First-principles data

compound; symmetry; system; functional; remark; result; experiment
CoNi2Al3; P4/mmm; on the lattice of CoNi2Ga3; DFT-PBEsol; -; "transverse sound velocity vt of the polycrystalline aggregate 3.779 km s⁻¹; elastic-constant Debye temperature TD 551.8 K"; -
D022 VPt3; No. 139; -; optPBE-vdW; -; "N(E) within ~0.2 eV of EF 0.949 states/eV per atom; mean Fermi velocity ⟨vF⟩ 3.050 10⁵ m/s; spin polarisation near the Fermi level 33.52 %; maximum local spin moment 0.738 Bohr magnetons"; VPt3 (phase not stated): ordered moment = 1 μB (for V, 1.7 K, atomically ordered)
CuTi2Sb3; No. 115; -; hybrid DFT (HSE06); -; N(E) within ~0.2 eV of EF 0.382 states/eV per atom; -
Cd3Zn3S2Te4; No. 156; -; DFT-PBEsol; -; "lattice parameter a 4.267 angstrom; c-axis lattice parameter 21.22 angstrom; calculated density 5.499 g/cm³; ⟨dNN⟩ 2.563 angstrom"; -
NpGa3; P4/mmm; +2.25% uniaxial strain along [110]; PBEsol+SOC; not the ground state; "N(E) within ~0.4 eV of EF 1.528 states/eV per atom; maximum local spin moment 3.046 Bohr magnetons; maximum on-site orbital magnetic moment (absolute value) 3.078 Bohr magnetons"; unstrained NpGa3 (Pm-3m): ordered moment = 1.5 μB (for Np, Mössbauer spectroscopy)
Nb2Co3Mo; R-3m; -; hybrid DFT (HSE06); -; N(E) within ~0.2 eV of EF 0.536 states/eV per atom; -
CdGaPTe; R3m; -; MS-PBEl; -; E_form -0.24 eV atom⁻¹; -
Ba2CrNbO6; No. 225; uniaxial strain ε = +0.8% along [111]; DFT-PBEsol; not the ground state; "lattice parameter a 7.998 angstrom; calculated density 6.693 g/cm³; ⟨dNN⟩ 2.163 angstrom; d_min(Ba–first shell) 2.818 angstrom; maximum first-shell bond length around barium 2.839 angstrom; mean ε_trans -0.193 %"; unstrained Ba2CrNbO6 (Fm-3m): a = 8.055 Å (powder, Rietveld refinement)
SrRhPdO6; No. 149; -; PET-OMat-S (machine-learned potential); -; wavenumber of the lowest-lying optical phonon at the Brillouin zone centre (negative if imaginary) 116.3 cm⁻¹; -
HgGeSe; No. 156; -; rSCAN; -; "589 nm reflectivity 48.26 %; real part of the complex refractive index at 589 nm 4.473; optical constant k at λ = 589 nm 2.150; real part of the complex refractive index at 193 nm 0.751; optical constant k at λ = 193 nm 1.972"; -
Lu2S2Te; No. 71; in the Y2S2Te lattice; TPSSh; -; calculated lowest direct bandgap 2.955 eV; -
Hf2GaC; No. 160; at p = 2 GPa; hybrid DFT (HSE06); -; mean Fermi velocity ⟨vF⟩ 7.591 10⁵ m/s; -
Mg4HgS5; No. 166; -; revTPSS; -; calculated lowest direct bandgap 1.493 eV; -
BaSrPb4O6; No. 38; -; optB88-vdW; -; CBM effective mass 0.37 m_e; -
Ir3Ni2Cu; P3m1; -; PET-OMat-S (machine-learned potential); -; "shear modulus (VRH average) 98.65 GPa; E_VRH 260.4 GPa; stiffness matrix element C11 424.0 GPa; stiffness matrix element C12 177.8 GPa; stiffness matrix element C13 151.3 GPa; stiffness matrix element C33 367.0 GPa"; -
Zr4O2SbS; No. 187; -; WC; -; N(E) within ~0.2 eV of EF 0.509 states/eV per atom; -
C26H8Cl2F14N2O4; No. 2; -; rVV10; -; E_form -0.74 eV atom⁻¹; -
In4GaP4Sb; No. 160; -; DFT (r2SCAN); -; volume per atom 26.4 Å³ per atom; -
NaAuSe; Cmme; -; MACE-MPA-0 (machine-learned potential); -; volume per atom 26.9 Å³ per atom; -
Au4Ga3Sb3; P3m1; -; PET-OMAD-S (machine-learned potential); -; volume per atom 21.6 Å³ per atom; -
Ni2Ge3Si; No. 39; at p = 4.5 GPa; DFT (r2SCAN); -; "maximum first-shell bond length around germanium 3.096 angstrom; volumetric strain -3.177 %"; -
NbPdSi; No. 62; -1% biaxial strain parallel to (001); r2SCAN+SOC; -; calculated bandgap 0.00 eV; -
CaCu2Te2; No. 164; -; SCAN; doubtful: it includes the strain energy of another functional's geometry; E_form -0.68 eV atom⁻¹; -
Mo3Pt12Al; No. 123; -; PET-OMat-S (machine-learned potential); -; volume per atom 15.5 Å³ per atom; -